Computed values

crystal & symmetry & system & method & remark & result & observed \\
\hline
MgBaSiS$_4$ & No. 11 & neutral Mg vacancy (V$_{\mathrm{Mg}}$), 28-atom simulation cell & hybrid DFT (HSE06) & - & calculated largest spacing between adjacent energy levels near the Fermi level 3.290 eV; calculated E$_{gap}$ (HOMO-LUMO) 3.290 eV & - \\
ordered Zr$_{0.25}$Ti$_{0.75}$Fe & No. 123 & neutral Zr on the Fe site (Zr$_{\mathrm{Fe}}$), 32-atom simulation cell & DFT (r2SCAN) & doubtful & density of states within about 0.4 eV of the Fermi energy 0.492 states/eV per atom & - \\
(100)-oriented CuFrF$_3$ surface & No. 140 & 9.9 Å thick & PET-MAD-S 1.6 (machine-learned potential) & - & γ$_{surf}$ 0.38 J/m² & - \\
LuO$_2$ & No. 12 & - & DFT (PBEsol) & - & atomic volume 11.9 Å^3/atom & - \\
(11-20)-oriented HgGeS surface & No. 156 & 5.3 Å thick & r2SCAN+SOC & - & ionization energy 5.56 eV & - \\
InAu$_2$Ba & No. 166 & neutral native In interstitial (In$_{\mathrm{i}}$), pure-element reservoirs, 32-atom supercell & DFT (PBEsol) & - & formation enthalpy 0.28 eV & - \\
(11-20)-oriented NiCoIn$_2$Sb$_2$ surface & No. 160 & 8.7 Å thick & MGGAC & - & WF 4.66 eV & - \\
SnCdAsSb & No. 160 & substitutional In impurity at the Cd site (In$_{\mathrm{Cd}}$), 1/7 substitution & DFT (r2SCAN) & doubtful & substitution energy -0.05 eV & - \\
Cd$_2$LaCa & No. 225 & substitutional Sc impurity at the Ca site (Sc$_{\mathrm{Ca}}$), doped with 25% scandium & DFT (LDA) & - & density of states within about 0.4 eV of the Fermi energy 0.783 states/eV per atom & - \\
(11-20)-oriented Bi$_2$AgPt surface & No. 164 & 8.9 Å thick & hybrid DFT (HSE06) & doubtful: it includes the strain energy of another functional's geometry & γ$_{surf}$ 0.65 J/m² & - \\
chalcopyrite copper indium disulfide & No. 122 & substitutional Ag impurity at the In site (Ag$_{\mathrm{In}}$), 1/8 substitution & hybrid DFT (HSE06) & - & calculated largest spacing between adjacent energy levels near the Fermi level 1.024 eV; calculated E$_{gap}$ (HOMO-LUMO) 0.000 eV & undoped CuInS2 (chalcopyrite, I-42d): band gap 1.55 eV (single crystal, optical absorption) \\
SnAu$_2$Sb & No. 166 & - & DFT (r2SCAN) & - & density of states within about 0.2 eV of the Fermi energy 0.450 states/eV per atom; ⟨v$_F$⟩ 10.34 10⁵ m/s & - \\
ordered Cd$_{0.25}$Mg$_{0.5}$Zn$_{0.25}$Te & No. 25 & - & hybrid DFT (HSE06) & - & calculated VBM–CBM gap 2.37 eV & - \\
(11-20)-oriented CdBaOS surface & No. 186 & 8.3 Å thick & hybrid DFT (HSE06) & - & average distance from each atom to its closest neighbor 2.271 angstrom; z$_{max}$ − z$_{min}$ of the slab's atomic positions 6.444 angstrom; closest atom–atom distance 2.058 angstrom & - \\
Ge2SbTe2Se & Pm & - & MACE-MPA-0 (machine-learned potential) & doubtful: it includes the strain energy of another functional's geometry & Ge$_2$SbSe$_3$–Ge$_2$SbTe$_3$ mixing energy (P21/m endmembers as reference) 5.011 meV per atom & - \\
Hf3TaMn4 & P4/mmm & Bi substituting for Ta, 1 in 4 & DFT (r2SCAN) & - & spin polarisation near the Fermi level -71.18 %; maximum local spin moment 1.142 μ_B & - \\
Si$_4$CGe$_3$ & No. 156 & substitutional Sn impurity at the C site (Sn$_{\mathrm{C}}$), 1/4 substitution & optPBE-vdW & - & density of states within about 0.4 eV of the Fermi energy 0.159 states/eV per atom & - \\
(001)-oriented ferrous niobate surface & No. 12 & 17.9 Å thick & r2SCAN+rVV10 & - & net magnetic moment μ 0.44 Bohr magnetons per atom & - \\
CrRh5 & P-62m & (10-10) surface, 8.0 Å film & DFT (PBEsol) & - & WF 4.64 eV & - \\
(110)-oriented CuAg$_4$ surface & No. 47 & 4.5 Å thick & EAM (force field) & - & γ$_{surf}$ 0.89 J/m² & - \\
ordered Ta$_{0.5}$Nb$_{0.5}$Ni$_5$ & No. 2 & - & DFT (r2SCAN) & - & ρ 10.35 g/cm3; average distance from each atom to its closest neighbor 2.488 angstrom; cell parameter a 4.410 angstrom; length of lattice vector b 5.657 angstrom; cell parameter along the c axis 6.216 angstrom; average distance d$_{avg}$ from Ta to the 12 nearest atoms 2.551 angstrom & - \\
(11-20)-oriented ordered Mg$_{0.4}$Cd$_{0.6}$S$_{0.2}$Te$_{0.8}$ surface & No. 160 & 8.9 Å thick & vdW-DF-cx & - & electron affinity (EA) 3.49 eV & - \\
(110)-oriented InAuPdY surface & No. 216 & 7.2 Å thick & DFT (PBEsol) & - & WF 3.80 eV & - \\
(10-10)-oriented ThCs$_2$I$_6$ surface & No. 164 & 7.2 Å thick & HISS+SOC & - & electron affinity (EA) 2.09 eV & - \\
MnGeSe$_4$ & No. 10 & freestanding sheet, 1L & DFT (r2SCAN) & doubtful: it includes the strain energy of another functional's geometry & E$_{form}$ -0.40 eV/atom & - \\
VGaO2 & R-3m & (11-20) surface, 8.3 Å film & DFT (PBEsol) & - & calculated VBM–CBM gap 0.00 eV & - \\
YSeF & P4/nmm & (100) surface, 11.5 Å film & DFT (r2SCAN) & - & γ$_{surf}$ 0.81 J/m² & - \\
(100)-oriented Au$_3$Rb$_5$O$_2$ surface & No. 55 & 7.3 Å thick & hybrid DFT (HSE06) & - & γ$_{surf}$ 0.22 J/m² & - \\
Al$_2$CuCr & No. 123 & neutral Al on the Cr site (Al$_{\mathrm{Cr}}$), 32-atom simulation cell & optB88-vdW & - & density of states within about 0.4 eV of the Fermi energy 0.568 states/eV per atom; spin polarisation near the Fermi level -4.65 %; total spin magnetic moment of the cell 10.61 μ_B; maximum local spin moment 1.812 μ_B & - \\
(100)-oriented AuPtMg$_2$Ba surface & No. 107 & 6.6 Å thick & r2SCAN+D3(BJ) & doubtful & density of states within about 0.2 eV of the Fermi energy 0.283 states/eV per atom & - \\
(001)-oriented AuBa$_2$Se surface & No. 63 & 11.8 Å thick & vdW-DF3-opt2 & doubtful: it includes the strain energy of another functional's geometry & γ$_{surf}$ 0.65 J/m² & - \\
(11-20)-oriented Zr$_2$B surface & No. 160 & 4.8 Å thick & DFT (r2SCAN) & doubtful: the cells may differ in a second way, such as a distortion that only some of them made, so their differences needn't come from the stated change & WF 3.22 eV & - \\